Calculated properties

tetragonal Fr₂AsOF₅ (1 0 0) in I4mm, tetragonal, 9.5 Å thick
functional: HISS
calculated energy gap: 5.9 eV

tetragonal Pd₄Zn₂SnGe in P4/mmm, tetragonal, Li_Zn center (8-fold site), sublattice concentration 1/8
functional: HSE
near-Fermi-level density of states (DOS, window half-width ≈ 0.4 eV): 0.304 states/eV per atom

LaIrSbO in P4/nmm, (100) surface, 12.6 Å film
functional: HSE
calculated energy gap: 0.0 eV

Sn₂S₃, V_Sn× center (6-fold site) in a sheet, 30 atoms per supercell
functional: r²SCAN
remark: doubtful
EA: 4.5 eV

Sc6As2Te3Se in P-1
functional: r²SCAN
a: 3.985 Å
cell length b: 8.100 Å
lattice parameter c: 9.029 Å

monoclinic Cu₂HgGeS₃Te (0 1 0) in Cm, monoclinic, 4.0 Å thick
functional: optB88-vdW
calculated minimum vertical band gap: 1.288 eV

SrRhGa3 in I4mm, neutral Rh vacancy, 25-atom cell
functional: r²SCAN
average nearest-neighbor outward relaxation at the defect site: -0.033 Å
largest displacement of a host atom: 0.355 Å

monoclinic ordered In₀.₂Ga₀.₈N in Cm, monoclinic, Al_Ga center (site 3 of 4), sublattice concentration 1/12
functional: PBE0-1/3
calculated largest energy gap near the Fermi level: 3.785 eV
calculated highest occupied to lowest unoccupied eigenvalue gap: 3.785 eV
experimental value: In0.2Ga0.8N (alloy, P63mc): band gap 2.58 eV (film, 51 nm, band-edge photoluminescence peak)